rock-salt TiC (space group Fm-3m) (at 6 GPa) was studied in r²SCAN (remark: without LO-TO splitting), where its top zone-centre optical mode equals 532 cm-1.
PdCuIn4 intermetallic (space group I422, tetragonal) was studied in MACE-MPA-0 (machine-learned potential) (remark: without LO-TO splitting), where its top zone-centre optical mode equals 177 cm-1.
beta-Si3N4 was studied in GGA-PBE (remark: without LO-TO splitting), where its top zone-centre optical mode equals 1027 cm-1. As measured, it has a highest zone-centre phonon of 1045 cm⁻¹ (beta, ceramic, 300 K, micro-Raman).
cubic perovskite SnKI3 (space group Pm-3m, cubic) was studied in PET-MAD-S 1.6 (machine-learned potential) (remark: without LO-TO splitting), where its top zone-centre optical mode equals 63 cm-1.
Within r²SCAN, wurtzite InSb (space group P6_3mc, hexagonal) (-0.75% [1-100] uniaxial strain) (remark: without LO-TO splitting) is found to have a top zone-centre optical mode of 177 cm-1. When unstrained InSb (zincblende, F-43m) is measured, the highest zone-centre phonon is 179.6 cm⁻¹ (300 K, polarized micro-Raman).
Within PET-OMat-S (machine-learned potential), Fe4CoNi5 intermetallic (space group P4/mmm, tetragonal) (remark: without LO-TO splitting) is found to have a top zone-centre optical mode of 283 cm-1.
Within PET-OMAD-S (machine-learned potential), TiTa intermetallic (space group Cmmm, orthorhombic) (remark: without LO-TO splitting) is found to have a top zone-centre optical mode of 187 cm-1.
Within PET-MAD-S 1.6 (machine-learned potential), Li2MgCd intermetallic (space group P6_3/mmc, hexagonal) (remark: without LO-TO splitting) is found to have a top zone-centre optical mode of 375 cm-1.